Simulation summary

| formula | space group | case | experimental value | method | remark | result |
|---|---|---|---|---|---|---|
| Mo6IrCu | Pm-3, No. 200 | Pt dopant on a Cu site (Pt(Cu)), 1 in 4 | - | DFT (PBEsol) | - | DOS near EF (about ±0.4 eV) 0.981 states/eV per atom |
| TiAu2Sn | P4/mmm, No. 123 | - | - | HSE06 hybrid DFT | - | DOS near EF (about ±0.4 eV) 0.528 states/eV per atom |
| MnGa4 | R-3m, No. 166 | - | MnGa4 (cubic PtHg4 type, Im-3m): ordered moment = 0.8 μB (for Mn, 1.5 K, neutron powder diffraction) | r2SCAN meta-GGA | - | DOS near EF (about ±0.4 eV) 0.246 states/eV per atom; maximum atom-resolved spin moment 1.965 Bohr magnetons |
| La4Sb3O4 | C2, No. 5 | - | - | DFT (PBEsol) | - | DOS near EF (about ±0.4 eV) 0.184 states/eV per atom |
| ordered Ga0.4Al0.6 | R-3m, No. 166 | - | - | HSE06 hybrid DFT | - | DOS near EF (about ±0.4 eV) 0.322 states/eV per atom |
| Ti2CuAl | P3m1, No. 156 | Zn dopant on an Al site (Zn(Al)) (next to 6 Al, 3 Cu and 3 Ti), 1 in 8 | - | HSE06 hybrid DFT | doubtful: the cells may differ in a second way, such as a distortion that only some of them made, so their differences needn't come from the stated change | DOS near EF (about ±0.4 eV) 0.546 states/eV per atom |
| YPdGa2Al4 | P4/mmm, No. 123 | neutral Y self-interstitial (Y(i)), 32-atom cell | - | TPSS | - | DOS near EF (about ±0.4 eV) 0.347 states/eV per atom |
| Sc2CoAs | Amm2 | - | - | DFT (PBEsol) | - | DOS near EF (about ±0.4 eV) 0.739 states/eV per atom; isotropic shear modulus μ (Hill approximation) 57.03 GPa; VRH Young's modulus 146.3 GPa; isotropic Poisson ratio (VRH) 0.283; longitudinal sound velocity vl (polycrystalline) 5.843 km/s; polycrystalline shear wave velocity 3.216 km/s |
| Sr5Cu3 | Fmmm, No. 69 | Pd dopant on a Cu site (Pd(Cu)) (8-fold site), 1 in 12 | - | HSE06 hybrid DFT | - | DOS near EF (about ±0.4 eV) 0.572 states/eV per atom |
| Pd2InSb | P-6m2, No. 187 | Si dopant on a Sb site (Si(Sb)), 1 in 8 | - | TPSS | - | DOS near EF (about ±0.4 eV) 0.479 states/eV per atom |
| Rh4CuZnGa2 | P4/mmm, No. 123 | - | - | HSE12 | - | DOS near EF (about ±0.4 eV) 0.307 states/eV per atom |
| TaMo3S6Te2 | Cm, No. 8 | - | - | HISS | - | DOS near EF (about ±0.4 eV) 0.181 states/eV per atom |
| Hf4SnSe8Te2 | P3m1, No. 156 | Br dopant on a Te site (Br(Te)) (site 1 of 2), 1 in 6 | - | r2SCAN+D3(BJ) | - | DOS near EF (about ±0.4 eV) 0.176 states/eV per atom |
| ordered Cd0.8Mg0.2S0.2Te0.4Se0.4 | C2/m, No. 12 | - | - | DFT (PBEsol) | doubtful: the average over energy may be far from the value at the Fermi level itself, and can even change the other way | DOS near EF (about ±0.4 eV) 0.263 states/eV per atom |
| Pt12HfIn7 | P3m1, No. 156 | far pair | - | HSE06 hybrid DFT | - | DOS near EF (about ±0.4 eV) 0.198 states/eV per atom |
| Sc2ZnAl | P4/mmm, No. 123 | - | - | WC | - | DOS near EF (about ±0.4 eV) 0.651 states/eV per atom |
| Sr2MnBiO6 | C2/m, No. 12 | - | - | r2SCAN meta-GGA | - | DOS near EF (about ±0.4 eV) 0.141 states/eV per atom; spin polarisation near the Fermi level -6.18 %; maximum atom-resolved spin moment 3.008 Bohr magnetons |
| Ge2MnTe4 | R-3m, No. 166 | Fe dopant on a Mn site (Fe(Mn)), 1 in 4 | - | r2SCAN meta-GGA | - | DOS near EF (about ±0.4 eV) 0.396 states/eV per atom; spin polarisation near the Fermi level 40.01 %; net μ_spin per cell 13.94 Bohr magnetons; maximum atom-resolved spin moment 4.015 Bohr magnetons |
| Be12Au | I4/mmm, No. 139 | - | - | optB86b-vdW | - | DOS near EF (about ±0.4 eV) 0.234 states/eV per atom |
| ordered Ba0.5Ca0.5NiSi | P4mm, No. 99 | Cu dopant on a Ni site (Cu(Ni)), 1 in 8 | - | DFT-LDA | - | DOS near EF (about ±0.4 eV) 0.687 states/eV per atom |
| ordered Hf0.2Zr0.8N | I4/mmm, No. 139 | - | - | WC | - | DOS near EF (about ±0.4 eV) 0.318 states/eV per atom |
| Y5InSe4 | I4/m, No. 87 | neutral In-on-Y antisite defect (In(Y)) (next to 2 In and 4 Se), 30-atom cell | - | r2SCAN+SOC | - | DOS near EF (about ±0.4 eV) 0.345 states/eV per atom |
| Y2Pt3AgGe4 | P-4m2, No. 115 | - | - | TPSS | - | DOS near EF (about ±0.4 eV) 0.417 states/eV per atom |
| Ba2Mg3Zn | R-3m | In substituting for Mg, 1 in 12 | - | HSE06 hybrid DFT | - | DOS near EF (about ±0.4 eV) 0.752 states/eV per atom |